orthorhombic MoTi2NbB4 (#38)
functional: PBEsol
volume: 10.4 Å³/atom

monoclinic Sn2S3 (tin sesquisulfide) (#12)
functional: BEEF-vdW
volume: 25.5 Å³/atom
experiment: Sn2S3 (Pnma): volume = 23.34 Å³/atom (diffraction)

rhombohedral Cu2Te2Se (#166)
functional: r2SCAN
volume: 22.2 Å³/atom

monoclinic In2Si2O7 (indium disilicate) (#12), +1% uniaxial strain along [001]
functional: PET-MAD-S 1.6 (machine-learned potential)
volume: 12.0 Å³/atom
experiment: unstrained In2Si2O7 (C2/m): volume = 11.89 Å³/atom (300 K, diffraction)

cubic NiIrSr2O6 (#225)
functional: HSE06
volume: 12.1 Å³/atom

hexagonal PbTe (lead telluride) (#194)
functional: PBEsol0
volume: 33.8 Å³/atom
experiment: PbTe (Fm-3m): volume = 33.61 Å³/atom (298 K, diffraction)

tetragonal Ir2FeMn (#119)
functional: PET-OMat-S (machine-learned potential)
volume: 12.6 Å³/atom

monoclinic ZrYBa2O6 (#12)
functional: PBEsol
volume: 15.5 Å³/atom

tetragonal Ca2As (#139)
functional: HSE06
volume: 27.6 Å³/atom

MgIn2Se4 (I-4)
functional: PBEsol
volume: 27.8 Å³/atom

Hf2Nb2Zn (I4/mmm)
functional: HSE12+SOC
volume: 19.0 Å³/atom

hexagonal RbBrF2 (#194), -1% biaxial strain in the (0001) plane
functional: AM05
volume: 27.6 Å³/atom

monoclinic ordered Mo0.5W0.5GeSi (#12)
functional: PET-MAD-S 1.6 (machine-learned potential)
volume: 14.1 Å³/atom

orthorhombic SnGaZn2Cd4La2 (#21)
functional: HSE03
volume: 24.1 Å³/atom

In4As3P (Cm)
functional: GFN1-xTB (tight binding)
volume: 27.6 Å³/atom

tetragonal Sc2P (#129)
functional: PET-MAD-S 1.6 (machine-learned potential)
volume: 18.3 Å³/atom

tetragonal Ga3AuBa (#107)
functional: optB86b-vdW
volume: 22.6 Å³/atom

monoclinic VCu2TeS3 (#8)
functional: rVV10
volume: 22.7 Å³/atom

rhombohedral FeNaO3 (#167)
functional: r2SCAN
remark: not the ground state
volume: 9.5 Å³/atom

monoclinic ordered In0.5Al0.5S (#15)
functional: WC
volume: 23.1 Å³/atom

hexagonal TiN (titanium nitride) (#187)
functional: r²SCAN+rVV10
volume: 9.7 Å³/atom
experiment: TiN (Fm-3m): volume = 9.49 Å³/atom (diffraction)

rhombohedral YRbS2 (#166)
functional: LDA
volume: 25.4 Å³/atom
experiment: volume = 26.95 Å³/atom (302 K, diffraction)

orthorhombic VAl3Fe6Si2 (#65), -0.8% uniaxial strain along [001]
functional: PET-OMat-S (machine-learned potential)
volume: 11.2 Å³/atom

Re2N (P63/mmc)
functional: HSEsol
volume: 11.1 Å³/atom

tetragonal Tl2HgCl2 (#139)
functional: LDA
volume: 31.9 Å³/atom

monoclinic BiCdInBr4Cl2 (#5)
functional: PBEsol
volume: 33.5 Å³/atom

cubic In2Cu6N (#225)
functional: AM05
volume: 13.0 Å³/atom

Ti3ReNi2 (P4/mmm), -1.5% uniaxial strain along [100]
functional: r²SCAN+rVV10
volume: 13.8 Å³/atom

cubic AlCu (#221), +1.6% biaxial strain in the (001) plane
functional: HISS
volume: 13.2 Å³/atom
experiment: unstrained AlCu (C2/m): volume = 14.03 Å³/atom (diffraction)

LaSc3S4 (Pm-3m), -1.5% biaxial strain in the (001) plane
functional: PBEsol
volume: 18.9 Å³/atom

tetragonal Mo2CrTa3 (#123)
functional: LDA
volume: 15.4 Å³/atom

orthorhombic ZnAuZr2 (#25)
functional: PBEsol
volume: 18.5 Å³/atom